DFT results

[rVV10] C₄H₁₂F₄O₂Se₂Sn₂ [P1̄], at 1.5 GPa (remark: without LO-TO splitting): highest optical phonon frequency at Γ = 3101 cm⁻¹
[PET-MAD-S 1.6 (machine-learned potential)] AuPd₇ [Fm3̄m] (remark: without LO-TO splitting): highest optical phonon frequency at Γ = 209 cm⁻¹
[r²SCAN] Sn3As4 [P-43m], at 2 GPa (remark: without LO-TO splitting): highest optical phonon frequency at Γ = 232 cm⁻¹
[MACE-MPA-0 (machine-learned potential)] InPd₃NiSb [P3m1] (remark: without LO-TO splitting): highest optical phonon frequency at Γ = 186 cm⁻¹
[GGA-PBEsol] rh-In₂O₃ (remark: without LO-TO splitting): highest optical phonon frequency at Γ = 589 cm⁻¹ [experiment: highest zone-centre phonon 590.3 cm⁻¹ (powder, room-temperature Raman scattering)]
[SG4] WRuCu [I4mm] (remark: without LO-TO splitting): highest optical phonon frequency at Γ = 237 cm⁻¹
[PET-OMat-S+D3(BJ) (machine-learned potential)] C₂₂H₁₂N₂O₂S [P1̄], at 2 GPa (remark: without LO-TO splitting): highest optical phonon frequency at Γ = 3191 cm⁻¹
[GGA-PBEsol] CoCd₆ [R3̄] (remark: without LO-TO splitting): highest optical phonon frequency at Γ = 153 cm⁻¹